| Formula | Symmetry | System | Method | Remark | Result | experiment |
|---|---|---|---|---|---|---|
| Ag2GeSTe2 | Cmc21 | (010) surface, 7.3 Å film | GGA-PBEsol | - | electron affinity (EA) 4.61 eV | - |
| (11-20)-oriented trigonal MgCd2HgTe4 surface | P3m1, no. 156 | 4.6 Å film | HSE | - | IP 6.05 eV | - |
| Au8InSn2 | C2/m | (100) surface, 7.4 Å film | r²SCAN | - | E_vac − EF 4.52 eV | - |
| tetragonal TaMo | I4/mmm, no. 139 | substitutional niobium on the tantalum site (8-fold site), 1 in 16 | GGA-PBEsol | - | substitution energy E_sub 0.08 eV | - |
| Ga2Al2AsSb3 | C2 | P substituting for As, 1 in 4 | DD-RSH-CAM+SOC | - | theoretical maximum bandgap in the neighbourhood of the Fermi energy 1.084 eV; theoretical E_LUMO − E_HOMO 1.084 eV | - |
| Sn3GeSi2N8 | R3m | P substituting for N (next to 2 Si and 2 Sn), 1 in 16 | GGA-PBEsol | - | theoretical E_LUMO − E_HOMO 0.000 eV | - |
| orthorhombic Ag2Se (disilver selenide) | Pnma, no. 62 | (001) face, 13.8 Å film | GGA-PBEsol | doubtful: the gap is so narrow that the bands may be crossed or inverted | theoretical Eg^dir 0.059 eV | bulk Ag2Se (P212121): band gap = 0.2 eV (polycrystal) |
| MgScPt6 | P4/mmm | - | WC | - | average DOS within approximately ±0.4 eV of the Fermi level 0.718 states/eV per atom | - |
| orthorhombic Sc3Ga2N5 | Immm, no. 71 | - | GGA-PBEsol | - | mean atomic volume 10.6 Å^3/atom | - |
| tetragonal MnAgAl2 | P4/mmm, no. 123 | - | WC | - | average DOS within approximately ±0.2 eV of the Fermi level 0.448 states/eV per atom; ⟨vF⟩ 4.474 10⁵ m/s; spin polarization around the Fermi energy 4.92 %; max. atomic spin moment ms 2.321 μ_B | - |
| (110)-oriented tetragonal ZnAl surface | P4/mmm, no. 123 | 9.9 Å film | SevenNet-l3i5 (machine-learned potential) | - | surface formation energy 0.71 J m⁻² | - |
| BaSrAu4 | - | (100) slab, about 7 Å thick ({11-20} on the underlying hexagonal axes) | GGA-PBEsol | - | average DOS within approximately ±0.2 eV of the Fermi level 0.280 states/eV per atom | - |